Computed values

In2SbGaAlAs5 [Cm], +3% uniaxial strain along [001] by DFT-r2SCAN (remark: without LO-TO splitting) → highest Γ-point phonon frequency 347 1/cm
Au$_{2}$AgPd$_{3}$O$_{6}$ [P2/m] by MACE-MPA-0 (machine-learned potential) → transverse sound velocity v$_{t}$ of the polycrystalline aggregate 1.822 km s⁻¹, Debye temperature from elastic constants 254.4 K
IrSbS [Pca2$_{1}$] by PET-OMAD-S (machine-learned potential) → direction-averaged lattice contribution to the thermal conductivity at 300 K 24.22 W/m-K, mean phonon thermal conductivity κ$_{ph}$ at 300 K, excluding phonon-isotope scattering 24.66 W/m-K
Zn$_{2}$Cd$_{2}$SeTe$_{3}$ [Pmm2] by PET-OMat-S (machine-learned potential) (remark: without LO-TO splitting) → highest Γ-point phonon frequency 177 1/cm
TaB4 [P63/mmc] by DFT-PBEsol → lowest optical-branch frequency at the BZ center (negative for an imaginary mode) 96.58 1/cm, phonon-limited basal-plane resistivity at 300 K 26.07 μΩ cm, c-axis electron-phonon resistivity at 300 K 6.596 μΩ cm, electron-phonon coupling constant λ 0.435, electron mean free path λ (300 K) 8.569 nm
CdGe$_{2}$ZnO$_{4}$ [Pm] by DFT-r2SCAN → formation energy per atom -1.29 eV/atom
ZnAu$_{2}$Sr$_{2}$Si$_{5}$ [Amm2], -0.5% uniaxial strain along [100] by DFT (LDA) → volume 18.9 Å³ per atom
PtTiSi [F$\bar{4}$3m], +2% biaxial strain in the (110) plane by DFT-PBEsol → energy relative to the unstrained structure 11.75 meV atom⁻¹, ⟨σ$_{∥}$⟩ (tension positive) 5.708 GPa
KRbSe [Pnma] by mBEEF → volume 37.0 Å³ per atom
NaLiGeF6 [P312] by PET-MAD-S 1.6 (machine-learned potential) → Voigt–Reuss–Hill shear modulus 23.17 GPa, aggregate Young's modulus Y (VRH) 58.06 GPa, C$_{11}$ 83.31 GPa, C$_{12}$ 29.76 GPa, C$_{13}$ 21.45 GPa, C$_{33}$ 52.09 GPa
Nb$_{2}$TaMoC$_{2}$ [P3m1] by PET-OMAD-S (machine-learned potential) → Voigt–Reuss–Hill shear modulus 81.61 GPa, aggregate Young's modulus Y (VRH) 217.7 GPa, C$_{11}$ 397.9 GPa, C$_{12}$ 115.5 GPa, C$_{13}$ 140.6 GPa, C$_{33}$ 378.7 GPa
SnPb$_{4}$Te$_{5}$ [R$\bar{3}$m] by DD-RSH-CAM → theoretical electronic band gap 0.74 eV [expt.: Pb0.8Sn0.2Te (alloy, Fm-3m): band gap = 0.21 eV (300 K, p-type, electrolyte contact, near-surface region, capacitance-voltage extrapolation)]
MoW$_{2}$Ta$_{2}$ [I4mm] by HISS+SOC → DOS near E$_{F}$ (about ±0.2 eV) 0.423 states/eV per atom
AlMg$_{2}$AgTe$_{4}$ [I$\bar{4}$2m], at 1.5 GPa by DFT (LDA) → volume 30.2 Å³ per atom
Al$_{3}$Ag [Pmmm], on the lattice of NiAl3 by BEEF-vdW → DOS near E$_{F}$ (about ±0.2 eV) 0.327 states/eV per atom, mean magnitude of the group velocity on the Fermi surface 10.59 10⁵ m/s
Cu$_{8}$Ir [I4/mmm] by r2SCAN+rVV10 → DOS near E$_{F}$ (about ±0.2 eV) 0.431 states/eV per atom
AuCu2SbS4 [I-42m] by DFT-PBEsol (remark: without LO-TO splitting) → highest Γ-point phonon frequency 305 1/cm
MgSrAsI [R$\bar{3}$m] by r2SCAN+D3(BJ) → lowest optical-branch frequency at the BZ center (negative for an imaginary mode) 37.47 1/cm
Ba$_{5}$Sb$_{2}$P$_{2}$ [Cc] by DFT-PBEsol → theoretical electronic band gap 0.60 eV
Hf$_{2}$ScKO$_{6}$ [Imm2] by AM05 → directionally averaged hole effective mass (harmonic mean) 1.144 m0
K$_{2}$Te [P4/nmm] by DFT-HSE06 → volume 42.3 Å³ per atom [expt.: K2Te (Fm-3m): volume = 45.15 Å³/atom (diffraction)]
Fe2Ge [P63/mmc] by DFT-HSE06 (remark: doubtful; without LO-TO splitting) → highest Γ-point phonon frequency 247 1/cm
Bi$_{2}$O$_{2}$Te [Fmmm] by DFT-PBEsol → transverse sound velocity v$_{t}$ of the polycrystalline aggregate 1.998 km s⁻¹, Debye temperature from elastic constants 245.0 K
AlInSb$_{2}$ [P$\bar{4}$m2] by DFT-PBEsol (remark: without LO-TO splitting) → highest Γ-point phonon frequency 317 1/cm